CsZnScSe3 in Cmcm
functional: DFT-r2SCAN
ρ: 4.70 g/cm³
cohesive energy (E_coh): 3.85 eV atom⁻¹

CsRbO in R-3m
functional: DFT-HSE06
enthalpy of formation: -0.88 eV atom⁻¹

HoTi2B6 in P6/mmm
functional: DFT-PBE
ρ: 6.29 g/cm³
ΔE vs. competing phases: 12 meV atom⁻¹
density of states at the Fermi level: 0.19 per eV per atom

L21 Pd₂MnSb
functional: DFT-PBE
max. atomic moment: 4.04 Bohr magnetons
saturation magnetic polarisation Js: 0.75 T
unsigned degree of spin polarisation at EF: 15 %
energy by which FM order is favored over the best competing order: 31 meV per magnetic atom
measured: ordered moment = 4.4 μB (for Mn, magnetic and neutron diffraction study), saturation moment per atom = 1.1 μB (L2_1 Heusler)

ThVH4 in I41/amd
functional: DFT-r2SCAN
calculated band gap: 0.00 eV

ThCr2Si2-type LaIr₂Si₂
functional: DFT-PBE
shear modulus G: 99.6 GPa
E: 244 GPa

Be₄SiN₄ in #115
functional: DFT-r2SCAN
average volume per atom: 7.5 Å³ per atom

Pt₃Ga in #74
functional: DFT-PBE
average volume per atom: 15.3 Å³ per atom
measured: Pt3Ga (P4/mbm): volume = 14.76 Å³/atom (diffraction)